Calculated properties

1. hexagonal AlAgO₂ (space group P6₃/mmc): HSE06 lattice parameter a 2.889 Å, c 12.22 Å, density 6.276 g/cc, mean nearest-neighbour (NN) spacing 1.966 Å, d_min(O–first shell) 1.921 Å, distance from O to its farthest first-shell neighbor 2.101 Å; vs measured: a = 2.896, c = 12.219 Å (structure determination)
2. Ti2Ru (space group P-3m1): r²SCAN density 7.159 g/cc, mean nearest-neighbour (NN) spacing 2.683 Å, lattice parameter a 4.405 Å, c 5.433 Å, average first-shell bond length around the Ti site 2.827 Å
3. LaPtPO (space group P4/nmm): MACE-MPA-0 (machine-learned potential) (remark: doubtful: it relaxed to a cell whose proportions differ from the given one's by over 8%) modulus of rigidity (Hill average) 36.34 GPa, modulus of elasticity (Hill average) 97.70 GPa, elastic constant C11 179.1 GPa, elastic constant C12 69.01 GPa, elastic constant C13 74.83 GPa, elastic constant C33 148.9 GPa
4. triclinic C₁₆H₁₀CdN₄O₂ (space group P1̄): HSE06+D3(BJ) computed bandgap energy 3.4 eV
5. trigonal Pt₄TaSSe₉ (space group P3m1): TASK density of states N(E) averaged over approximately EF ± 0.4 eV 0.167 states/eV per atom
6. orthorhombic NbCs₃Se₂Te₂ (space group Fmm2): TM electron effective mass 0.95 m_0
7. trigonal MoWNbTe₆ (space group P3m1): vdW-DF3-opt1 cell volume per atom 26 A^3/atom
8. Pt7In (space group Fm-3m): GGA-PBEsol (remark: without LO-TO splitting) highest phonon wavenumber at q = 0 (without LO–TO splitting) 205 1/cm
9. NbS3-I (space group P-1), +3% shear strain between [100] and [010]: r²SCAN+D3(BJ) energy difference ΔE with respect to the unstrained lattice 1.889 meV/atom, τ_shear 1.062 GPa
10. monoclinic Ga₂In₂SSe₃ (space group Pm), biaxially strained by -3.6% in the (001) plane, cell otherwise fixed: EV93 hole effective mass (harmonic mean over directions) 0.441 m_0
11. monoclinic Pt₃Pd₉Hf₂Sc₂ (space group C2/m): PET-OMat-S (machine-learned potential) (remark: without LO-TO splitting) highest phonon wavenumber at q = 0 (without LO–TO splitting) 216 1/cm
12. SrBi2S4 (space group R-3m): LDA (remark: without LO-TO splitting) highest phonon wavenumber at q = 0 (without LO–TO splitting) 274 1/cm
13. monoclinic C₈H₄P₂ (space group P2₁/c): r²SCAN+D3(BJ) (remark: doubtful: it relaxed to a cell whose proportions differ from the given one's by over 8%) hole effective mass (harmonic mean over directions) 1.576 m_0
14. Ba2Au4Zn3Ga (space group P-4m2): r²SCAN cell volume per atom 23 A^3/atom
15. triclinic C₉H₆FNO₃Te (space group P1̄): HSE06+D3 computed minimum direct band gap 2.608 eV
16. tetragonal Cu₂SiTe₄ (space group I4̄2m): r²SCAN density of states N(E) averaged over approximately EF ± 0.2 eV 0.624 states/eV per atom
17. Co3Sn2S2 (space group R-3m), -1.5% biaxial strain in the (10-10) plane, other dimensions held: GGA-PBEsol mean nearest-neighbour (NN) spacing 2.264 Å, d_min(Sn–first shell) 2.605 Å, distance from Sn to its farthest first-shell neighbor 2.770 Å
18. hexagonal GaSc₃N₂ (space group P6₃/mmc): PET-OMat-S (machine-learned potential) bulk modulus K 120 GPa
19. Y5HfZn6 (space group Immm): r²SCAN density of states N(E) averaged over approximately EF ± 0.4 eV 0.739 states/eV per atom
20. monoclinic RhCo₂Fe (space group C2/m): BLYP computed bandgap energy 0.0 eV
21. monoclinic ZnAg₂SiSSe₃ (space group Cc): r²SCANh (remark: doubtful: it includes the strain energy of another functional's geometry) energy difference ΔE with respect to the Cm arrangement having 67% dissimilar-atom pairs -10.38 meV/atom
22. monoclinic Ti₂NiS₄ (space group C2/m): HISS cell volume per atom 16 A^3/atom
23. tetragonal LaSrF₅ (space group P4/mmm): HSE06 computed bandgap energy 7.6 eV
24. tetragonal Ga₂In₂PSb₃ (space group P4̄m2): r²SCANh cell volume per atom 29 A^3/atom
25. monoclinic NbLu₂LiO₆ (space group P2₁/c), (010)-plane biaxial strain: -1.6%: SevenNet-l3i5 (machine-learned potential) energy difference ΔE with respect to the unstrained lattice 2.851 meV/atom, mean in-plane normal stress in the tension-positive convention -2.370 GPa
26. Pt3Ni4Ge4 (space group P3m1), +2.4% uniaxial strain along [0001]: r²SCAN cell volume per atom 14 A^3/atom
27. Co5Ag3 (space group Pmm2), on the lattice of Co5Pd3: GGA-PBEsol net magnetic moment μ 1.0 μ_B/atom
28. monoclinic Lu₂C₃N₆ (space group C2/m): HSE06 cell volume per atom 12 A^3/atom; vs measured: Lu2C3N6 (R32): volume = 15.16 Å³/atom (293 K, diffraction)
29. tetragonal PdOsSc₂ (space group P4/mmm): HSE06 computed bandgap energy 0.0 eV
30. monoclinic IrGe (space group P2₁/c): GGA-PBEsol cell volume per atom 15 A^3/atom; vs measured: IrGe (Pnma): volume = 15.37 Å³/atom (diffraction)
31. Bi2OS2 (space group P4/nmm): rev-vdW-DF2 cell volume per atom 22 A^3/atom
32. wurtzite SiC, initial structure: wurtzite: r²SCAN static dielectric constant 10; vs measured: SiC (α, P63mc): static permittivity = 9.7 (298 K, DC)